WMoO<sub>6</sub> [Pmc2<sub>1</sub>, #26] was studied in LAK, where its hole mass (harmonic mean over directions) equals 1.725 m_e.
Within DFT-r2SCAN, MgPbS<sub>2</sub>(010) [Pmmn, #59] (11.4 Å slab) is found to have a computed smallest direct gap of 2.225 eV.
Within DFT-PBE, a (101) thin film of MoCo (~8 Å slab cut parallel to {111} of the cubic parent structure, with Rh occupying the outermost Co sites) is found to have a work function of 5.40 eV.
CdMg<sub>3</sub>ZnTe<sub>5</sub> [Pm, #6] was studied in DFT-PBEsol, where its volume equals 32.4 Å³ per atom.
The (0001) face of quartz (SiO<sub>2</sub>) [P3<sub>1</sub>21, #152] (7.3 Å slab) was studied in RPBE, where its electron affinity equals 4.67 eV. In the lab, SiO2 (phase not stated) shows an electron affinity of 0.9 eV.
Ba<sub>2</sub>Mn<sub>2</sub>OSe<sub>2</sub>F<sub>2</sub>(100) [I4/mmm, #139] (8.5 Å slab) was studied in AM05, where its computed band gap equals 0.00 eV.
Within DFT-r2SCAN, neutral antisite tin on the gold sublattice in AuCu<sub>3</sub>Sn<sub>4</sub> [C2, #5] (supercell of 32 atoms) is found to have a density of states within about 0.4 eV of the Fermi level of 0.326 states/eV per atom.
MgSn<sub>5</sub>O<sub>6</sub> [Cm, #8] was studied in r²SCAN+rVV10, where its computed widest gap near the Fermi level equals 0.943 eV and its computed gap between filled and empty levels equals 0.943 eV.
Within HSE06@PBE, NaCl-type LiBr(001) (8.1 Å slab) is found to have a computed smallest direct gap of 6.102 eV. In experiments on bulk LiBr (Fm-3m), the band gap is 7.6 eV.
Fe<sub>2</sub>O<sub>3</sub>(0001) [R-3c, #167] (4.4 Å slab) was studied in DFT-PBEsol (remark: doubtful), where its work function equals 4.03 eV. When Fe2O3 (α, R-3c) is measured, the work function is 5.4 eV (single crystal, (0001) face, polished and annealed).
Within rev-vdW-DF2, a 2D sheet of Sb<sub>4</sub>S<sub>3</sub>Te<sub>3</sub> [Cm, #8] (1-layer-thick film) (remark: doubtful) is found to have an ionization potential of 5.97 eV.
Within DFT-HSE06, a 2D sheet of Mo<sub>3</sub>S<sub>4</sub>Te<sub>2</sub> (remark: doubtful) is found to have an electron affinity of 2.96 eV.
Cd<sub>2</sub>PCl(11-20) [R3m, #160] (8.6 Å slab) was studied in MACE-MPA-0 (machine-learned potential), where its surface energy equals 0.14 J/m².
Within DFT (LDA), the (010) surface of BiSeCl [Pnma] (6.2 Å film) is found to have an ionization potential of 6.01 eV.
AgCuIn<sub>4</sub> [I422, #97] was studied in DFT (LDA), where its density of states within about 0.4 eV of the Fermi level equals 0.351 states/eV per atom.
Within DFT-HSE06, BiSbSTe<sub>2</sub> [R3m, #160] is found to have a computed smallest direct gap of 0.814 eV.
The (110) surface of vacancy-ordered double perovskite Cs2PtBr6 [Fm-3m] (3.8 Å film) was studied in PBE0@PBE, where its ionization potential equals 7.53 eV.
Within DFT-HSE06, a 2D sheet of HfZrS<sub>4</sub> is found to have an ionization potential of 6.98 eV.
Hg<sub>2</sub>Al<sub>3</sub>InSe<sub>8</sub> [C2, #5] was studied in DFT-PBEsol, where its mean electron effective mass equals 0.14 electron masses.
C substituting for N (next to 3 Cr and 3 W) in W2MoCrN4 [Cm] (1 in 12) was studied in DFT-PBEsol, where its density of states within about 0.4 eV of the Fermi level equals 0.571 states/eV per atom, its spin polarisation near the Fermi level equals 7.82 % and its largest spin moment on one atom equals 0.659 μB.
A neutral B interstitial in 6R-TaS2 [R3m] (24-atom cell, S-rich) was studied in rVV10, where its formation energy equals 1.11 eV.
A 2D sheet of Sn<sub>2</sub>Ge<sub>2</sub>Te<sub>3</sub>Se was studied in RPBE (remark: doubtful), where its electron affinity equals 3.18 eV.
The (11-20) surface of Si2CGe [P3m1] (5.1 Å film) was studied in PET-OMat-S (machine-learned potential), where its surface energy equals 0.56 J/m².
A substitutional cobalt impurity at the silicon site (site 4 of 5) in SnSi<sub>13</sub> [R3, #146] (1 out of 26) was studied in LAK (remark: doubtful: it includes the strain energy of another functional's geometry), where its substitution energy equals 2.39 eV.